Calculated properties

ZrNbAs [P4/nmm]
functional: PET-OMAD-S (machine-learned potential)
lowest optical phonon at the zone centre (negative if imaginary): 93.94 cm⁻¹

PtNi3Al4 [Cmmm]
functional: r2SCAN
formation energy: -0.8 eV per atom

CuSc4AlTe8 [P-42m]
functional: LDA
volume: 32 Å³ per atom

Sr2K2AsPO8 [Amm2], on the lattice of Sr2Ag2AsPO8
functional: r2SCAN
mean distance to the nearest neighbour: 1.830 Å
mean distance from the K site to its first shell of neighbours: 2.501 Å

Ag3In3Te5Se [Cm]
functional: PBEsol
bulk modulus: 63 GPa

Sc3ZnC [Pm-3m]
functional: PET-OMAD-S (machine-learned potential)
lowest optical phonon at the zone centre (negative if imaginary): 115.9 cm⁻¹

Cu5Ag [P2/m]
functional: r2SCAN
volume: 12 Å³ per atom

ordered Ta0.5Nb1.5Ni [Amm2], biaxially strained by -0.8% in the (100) plane
functional: PBEsol
density of states within about 0.2 eV of the Fermi level: 0.815 states/eV per atom
energy relative to the unstrained cell: 0.961 meV/atom
mean in-plane stress, positive in tension: -1.237 GPa

Zr3Ti3Ge2As [P-62m], biaxially strained by +1% in the (0001) plane
functional: PBEsol
volume: 18 Å³ per atom

Pb3HgSe4 [P4/mmm]
functional: r²SCAN+SOC
density of states within about 0.2 eV of the Fermi level: 0.119 states/eV per atom

Te2O2I7Br [P1]
functional: rVV10
remark: doubtful
electron effective mass: 0.51 electron masses

B1 MgSe, ε_[111] = -1.5%, uniaxial
functional: PBEsol
volume: 20 Å³ per atom

HBr phase III, pressure: 1 GPa
functional: GLLB-SC
calculated smallest direct gap: 7.750 eV

Cu7Te [Fm-3m]
functional: optB88-vdW
volume: 14 Å³ per atom

Ti6PdSb2 [P-62m]
functional: r2SCAN
lattice constant a: 7.354 Å
lattice constant c: 3.462 Å
density: 6.526 g/cm³
mean distance to the nearest neighbour: 2.694 Å

vacancy-ordered double perovskite Rb2SnCl6, ε_[001] = -2%, uniaxial
functional: GW (G₀W₀@HSE06)
calculated band gap: 5.6 eV
experimental value: unstrained Rb2SnCl6 (Fm-3m): optical gap 4.42 eV (powder, diffuse reflectance)

Cd4ZnTe5 [I-4m2]
functional: N12
electron effective mass: 0.06 electron masses

Cd5MgS4Se2 [P-3m1]
functional: PBEsol
shear modulus (Hill average): 36.55 GPa
Young's modulus (Hill average): 94.90 GPa
elastic constant C11: 125.1 GPa
elastic constant C12: 53.31 GPa
elastic constant C13: 56.15 GPa
elastic constant C33: 123.7 GPa

Sn2Hg2STe2Se [Pm]
functional: PET-MAD-S 1.6 (machine-learned potential)
remark: doubtful: it includes the strain energy of another functional's geometry
formation energy: -0.2 eV per atom

Ba2Li3Ge [R-3m]
functional: AM05
volume: 28 Å³ per atom

Ba4BiAsO8 [Cmmm], -0.75% uniaxial strain along [100]
functional: r²SCAN+D3(BJ)+SOC
volume: 17 Å³ per atom

TaCu [P-6m2]
functional: HSE12s+SOC
calculated band gap: 0.0 eV

SmBi2O4Cl [P4/mmm]
functional: PBEsol+D3(BJ)+U
remark: doubtful: the cell isn't fully relaxed
magnetic moment: 0.6 μB per atom

ordered AlSb0.75P0.25 [P-43m]
functional: optB88-vdW
volume: 28 Å³ per atom

Ag2LiAsSe4 [I-4]
functional: EV93
calculated band gap: 0.8 eV

Ta3Au [P4/mmm]
functional: r2SCAN
elastic constant C13: 171.1 GPa
elastic constant C33: 256.6 GPa
elastic constant C44: 71.59 GPa
Poisson's ratio (Hill average): 0.366
longitudinal speed of sound in a polycrystal: 4.091 km/s
transverse speed of sound in a polycrystal: 1.878 km/s

Ti3Si5 [P-62m]
functional: vdW-DF-C09
volume: 14 Å³ per atom

CoAuIn [Imma]
functional: PBEsol
remark: without LO-TO splitting
highest zone-center phonon: 267 cm⁻¹

Mg3Ir2Ag [P4/mmm]
functional: PBEsol+SOC
density of states within about 0.2 eV of the Fermi level: 0.419 states/eV per atom

PbZn4S2Se3 [R3m]
functional: r²SCAN+rVV10
hole mass (harmonic mean over directions): 0.420 m_e

C15b Laves phase MgCu4Sn, biaxially strained by +1% in the (001) plane
functional: HSE06
density of states within about 0.2 eV of the Fermi level: 0.126 states/eV per atom
energy relative to the unstrained cell: 1.476 meV/atom
mean in-plane stress, positive in tension: 1.600 GPa

Cd2Zn4S2TeSe3 [C2]
functional: PBEsol
bulk modulus: 61 GPa